When orthorhombic titanium monosilicide [Cmmm] (biaxially strained by +3% in the (001) plane) is calculated with DFT-LDA (remark: without LO-TO splitting), the highest optical phonon frequency at Γ is 365 1/cm.

When cubic TaOs₂Al [Fm3̄m] is calculated with DFT-LDA (remark: without LO-TO splitting), the highest optical phonon frequency at Γ is 308 1/cm.

We ran PET-OMAD-S (machine-learned potential) on hexagonal Sc₂ZrN₂S₂ [P6̄m2] (remark: without LO-TO splitting) and found that its highest optical phonon frequency at Γ is 696 1/cm.

When cubic CuAg₂Sn [Fm3̄m] is calculated with DFT (PBEsol) (remark: without LO-TO splitting), the highest optical phonon frequency at Γ is 148 1/cm.

When rhombohedral carbon [R3̄m] (-0.5% strain applied along the [112̄0] axis) is calculated with DFT-LDA (remark: without LO-TO splitting), the highest optical phonon frequency at Γ is 1656 1/cm. Experiment gives unstrained C (diamond, Fd-3m) a highest zone-centre phonon of 1331 cm⁻¹ (Raman).

We ran DFT (PBEsol) on trigonal Al₃AsSb₂ [P3m1] (biaxially strained by -2% in the (101̄0) plane) (remark: without LO-TO splitting) and found that its highest optical phonon frequency at Γ is 366 1/cm.

When trigonal silicon carbide [P3m1] (+3% axial strain along [0001] at fixed cross-section) is calculated with DFT (PBEsol) (remark: without LO-TO splitting), the highest optical phonon frequency at Γ is 870 1/cm. In the lab, unstrained SiC (3-layer polytype, F-43m) shows a highest zone-centre phonon of 795 cm⁻¹ (Raman).

We ran DFT (PBE) on GeSi3 [R3m] (remark: without LO-TO splitting) and found that its highest optical phonon frequency at Γ is 482 1/cm. Measurements on Si0.75Ge0.25 (diamond-type random alloy, Fd-3m) find a highest zone-centre phonon of 502 cm⁻¹ (film, 300 K, Raman scattering).